Calculated properties

We ran PBE+U on monoclinic AgV2F8 [P21/c] and found that its volume per atom is 15.8 A^3/atom.

When hexagonal RuLiN [P63mc] (+0.8% biaxial strain in the (0001) plane) is calculated with PBEsol, the volume per atom is 12.5 A^3/atom.

We ran PBE on tetragonal Y2PCl3 [P4/mmm] (-4.5% biaxial strain in the (100) plane) and found that its volume per atom is 25.1 A^3/atom.

We ran PBEsol on CoCu [P-6m2] and found that its volume per atom is 10.9 A^3/atom.

We ran PBE+D3(BJ) on monoclinic NbAlN2Br2 [Pm] (+0.5% biaxial strain in the (100) plane) and found that its volume per atom is 17.4 A^3/atom.

When HfZr2GeO8 [C222] is calculated with MACE-MPA-0+D3(BJ) (machine-learned potential), the volume per atom is 13.5 A^3/atom.

When orthorhombic HgZn4Te5 [Imm2] is calculated with PET-MAD-S 1.6+D3(BJ) (machine-learned potential), the volume per atom is 29.2 A^3/atom.

When monoclinic barium bismuthate [C2/m] is calculated with PBEsol, the volume per atom is 16.4 A^3/atom. In the lab, it shows a volume of 16.35 Å³/atom (diffraction).

We ran PBE on hexagonal Ga2CO [P-6m2] and found that its volume per atom is 12.0 A^3/atom.

We ran PBE on monoclinic CdMgTe2 [Cm] and found that its volume per atom is 35.4 A^3/atom.

We ran SevenNet-l3i5 (machine-learned potential) on hcp gold (+1% biaxial strain in the (11-20) plane) and found that its volume per atom is 18.3 A^3/atom. When unstrained Au (P63/mmc) is measured, the volume is 17.77 Å³/atom (diffraction).

We ran r2SCAN on hexagonal MoWN2 [P63/mmc] (+1.5% biaxial strain in the (0001) plane) and found that its volume per atom is 10.3 A^3/atom.

When monoclinic Si3Ge3N8 [Pm] (+1.2% biaxial strain in the (001) plane) is calculated with PET-OMat-S (machine-learned potential), the volume per atom is 11.8 A^3/atom.

We ran PET-OMat-S (machine-learned potential) on B2 SiRu (+1.6% biaxial strain in the (001) plane) and found that its volume per atom is 13.0 A^3/atom.

We ran PBEsol on tetragonal Al2CoIr [P4/mmm] and found that its volume per atom is 12.4 A^3/atom.

When cubic double perovskite strontium zinc tungstate (at 2 GPa) is calculated with PBEsol, the volume per atom is 12.3 A^3/atom. In the lab, Sr2ZnWO6 (Fm-3m) at ambient pressure shows a volume of 12.59 Å³/atom (diffraction).